compound & space group & case & theory & E_f [eV per atom] & measured \\
\hline
Bi4 Pt3 Te2 & P31m & - & r2SCAN+rVV10 & -0.31 & - \\
Pd2 Zr1 & I4/mmm & - & r²SCAN & -0.79 & - \\
potassium tetraperoxoniobate(V) & I-42m & - & r²SCAN & -1.54 & - \\
Ag2 La1 Zn3 & P6/mmm & - & r²SCAN & -0.29 & - \\
sodium metathioborate & R-3c & - & r2SCAN+rVV10 & -0.91 & - \\
Cd8Zn3AuTe12 & P1 & - & r2SCAN+rVV10 & -0.44 & - \\
D0a TaNi3 & - & - & r2SCAN+rVV10 & -0.34 & - \\
Au3 Ba1 In3 & Pmmn & - & r2SCAN+rVV10 & -0.57 & - \\
In1 Mg1 Pd1 & F-43m & - & r2SCAN+rVV10 & -0.47 & - \\
LiNdGeO4 & Pbcn & - & HSE & -2.55 & - \\
L12 hafnium trialuminide & Pm-3m & - & r²SCAN & -0.41 & HfAl3 (I4/mmm): formation enthalpy -148 kJ/mol (give or take 0.021, at 300 K, by direct drop calorimetry) \\
Cd2 Pd1 Sr1 & Cmcm & - & r²SCAN & -0.52 & - \\
diselenium pentoxide & P2_1/c & - & r2SCAN+rVV10 & -0.57 & formation enthalpy -408.4 kJ/mol \\
ordered GeTe0.5Se0.5 & Cm & no spin & r²SCAN & -0.09 & - \\
Al1 As1 Se1 Zn1 & Pmn2_1 & - & r2SCAN+rVV10 & -0.72 & - \\
ordered AlSb0.125As0.875 & F-43m & - & r2SCAN+rVV10 & -0.54 & - \\
Co1 Sb1 Se1 & P2/m & - & LDA & -0.32 & - \\
AuIn16Ge16Te47 & Cm & - & r2SCAN+rVV10 & -0.25 & - \\
Bi17 O36 Ti1 Y6 & P1 & - & r²SCAN & -1.95 & - \\
Ir17 Mg36 Tc1 & P4/mmm & - & r²SCAN & -0.31 & - \\
P4 Ti7 & C2/m & - & r²SCAN & -1.23 & - \\
Ra2NdTaO6 & Fm-3m & - & r²SCAN & -3.32 & - \\
Ag1 La4 O7 & C2/m & - & r2SCAN+rVV10 & -3.17 & - \\
ErSbO4 & P-1 & - & r²SCAN & -2.67 & - \\
In1 Pt1 & C2/m & - & r²SCAN & -0.57 & - \\
Pb3Ti2O7 & I4/mmm & - & vdW-DF-cx & -2.19 & - \\
barium monogermanide & Pnma & - & r2SCAN+rVV10 & -0.73 & - \\
O6 Sr3 Ti2 & I4/mmm & - & r2SCAN+rVV10 & -3.22 & - \\
Bi3 Br2 Na1 O4 & Amm2 & - & r²SCAN & -1.43 & - \\
Er2 Ge1 S1 & R-3m & - & r²SCAN & -1.67 & - \\
ThGe2 & Cmcm & - & r²SCAN & -0.65 & - \\
FeW23N48 & C222 & - & r²SCAN & -0.23 & - \\